DFT results

formula  space group  case  theory  remark  result  observed
Hf2SSeTe2  P3m1, #156  -  hybrid DFT (HSE06)  doubtful: it includes the strain energy of another functional's geometry  ΔE_f -1.30 eV per atom  -
CoNiCu  Imm2  -  DFT-PBEsol  -  VRH Poisson's ratio 0.310; longitudinal wave velocity of the polycrystalline aggregate 5.944 km/s; v_t (polycrystal) 3.119 km/s; Debye characteristic temperature from elastic data 471.3 K  -
VCrPt4  Pmmm  -1.5% uniaxial strain along [010]  AM05  -  total magnetic moment per atom 0.23 μB per atom  -
La2GaSi2  Immm, #71  -  DFT-PBEsol  without LO-TO splitting  highest Γ-point phonon frequency 328 cm^-1  -
TaCu2In  Fm-3m, #225  constrained to the TaOs2In lattice  DFT-PBEsol  -  lowest ω_opt(Γ) (< 0 if imaginary) 115.7 cm^-1  -
GeSb2STe3  R3m, #160  -  r²SCAN+rVV10  -  ΔE_f -0.15 eV per atom  -
LaAg2Al2  I4/mmm  +3% uniaxial strain along [110]  rev-vdW-DF2  -  lowest ω_opt(Γ) (< 0 if imaginary) 50.25 cm^-1  -
tialite (Al2TiO5)  -  ε_[010] = -2.4%, uniaxial  DFT (r2SCAN)  -  longest O–neighbour distance in the first coordination sphere 2.140 Å; average lateral strain 0.555 %  -
Mg2Sc2Ni  I4/mmm  -  hybrid DFT (HSE06)  -  ΔE_f -0.25 eV per atom  -
GaB2As3  P3m1, #156  -  HISS  -  theoretical direct gap E_g,dir 1.632 eV  -
MgZn3Se2Te2  P3m1, #156  -  vdW-DF2  without LO-TO splitting  highest Γ-point phonon frequency 273 cm^-1  -
CaAuCu  Imm2, #44  -  PET-OMAD-S (machine-learned potential)  without LO-TO splitting  highest Γ-point phonon frequency 207 cm^-1  -
AgGaSn2  P4/mmm  -  hybrid DFT (HSE06)  doubtful  mean magnitude of the group velocity on the Fermi surface 10.01 10⁵ m/s  -
Mo2Ge3  I4/mmm, #139  -  DFT-PBEsol  -  near-Fermi-level density of states (DOS, window half-width ≈ 0.2 eV) 0.605 states/eV per atom; G_VRH 74.53 GPa; E_Hill 197.2 GPa; C11 319.0 GPa; C12 125.1 GPa; C13 112.1 GPa  -
InSb-IV  Cmcm, #63  ε_[100] = +1.2%, uniaxial  AM05  -  near-Fermi-level density of states (DOS, window half-width ≈ 0.4 eV) 0.385 states/eV per atom  -
SrGa2Se4  I422  -  HSE06+BSE  -  real part of the complex refractive index at 589 nm with excitonic effects 2.732  -
Mg2CdZn3O6  P3m1, #156  +0.8% isotropic strain within the (10-10) plane  DFT (LDA)  -  ΔE vs. the undeformed cell 1.343 meV per atom; average in-plane stress (tensile positive) 2.697 GPa  -
Sr2Ni3  P-3m1, #164  -  DFT (r2SCAN)  -  lowest ω_opt(Γ) (< 0 if imaginary) 47.83 cm^-1  -
Sr2CuO2Se  P4/mmm, #123  -  hybrid DFT (HSE06)  -  near-Fermi-level density of states (DOS, window half-width ≈ 0.4 eV) 0.145 states/eV per atom  -
KNCO  R3m, #160  -  hybrid DFT (HSE06)  -  theoretical direct gap E_g,dir 6.019 eV  -
Ru2NiPtO8  Immm, #71  -  DFT (r2SCAN)  -  near-Fermi-level density of states (DOS, window half-width ≈ 0.4 eV) 0.450 states/eV per atom; DOS spin polarization near E_F 13.53 %; largest local spin magnetic moment μ_spin 1.513 μB  -
NbTaV  Imma  +4.5% shear strain between [100] and [001]  DFT (r2SCAN)  -  lowest ω_opt(Γ) (< 0 if imaginary) 93.78 cm^-1  -
NaAgF6  R-3, #148  -  DFT (LDA)  doubtful  CBM effective mass 5.86 m_0  -
rock-salt CdO  -  -  hybrid DFT (HSE06)  -  mean atomic volume 13.0 Å³ per atom  volume 12.95 Å³/atom (diffraction)